Calculated properties

1. Tl2SCl4IBr (I4mm, #107): GW (G0W0@HSE06) calculated VBM–CBM gap 2.95 eV
2. PtGaAgZn (P4mm, #99): hybrid DFT (HSE06) (remark: doubtful) mean Fermi speed 10.48 10⁵ m/s
3. ordered Ga0.8Al0.2N (I-4m2, #119), at 4 GPa: hybrid DFT (HSE06) calculated VBM–CBM gap 3.56 eV [experiment: Ga0.8Al0.2N (alloy, wurtzite, P63mc): band gap 3.88 eV (film, 295 K, optical transmission)]
4. ordered In0.8Ga0.2As0.6Sb0.4 (R3m, #160), at 6 GPa: DFT (r2SCAN) lowest optical phonon frequency at Γ (imaginary shown as negative) 22.41 cm⁻¹